Computed values

## elpasolite K2NaScF6
r²SCAN results
volume: 15.0 Å³ per atom
expt.: volume = 15.20 Å³/atom (diffraction)

## AsOF in P2_1
r2SCAN+rVV10 and r2SCAN results
stiffness coefficient c11: 28.1 GPa
stiffness coefficient c12: -3.7 GPa
stiffness coefficient c13: 5.6 GPa
stiffness coefficient c22: 42.1 GPa
stiffness coefficient c23: 20.4 GPa
stiffness coefficient c33: 26.1 GPa

## ZnGeO3 in Pnma, temperature: 600 K
r²SCAN results
100 × F_cubic/F_harmonic at classical thermal displacements: 19
4ph percentage of the scattering rate of heat-carrying modes: 24
wave-like tunneling share of κL in percent: 29

## BaV3O8 in P-1, at 300 K
r2SCAN+U results
100 × F_cubic/F_harmonic at classical thermal displacements: 15
4ph percentage of the scattering rate of heat-carrying modes: 6
wave-like tunneling share of κL in percent: 14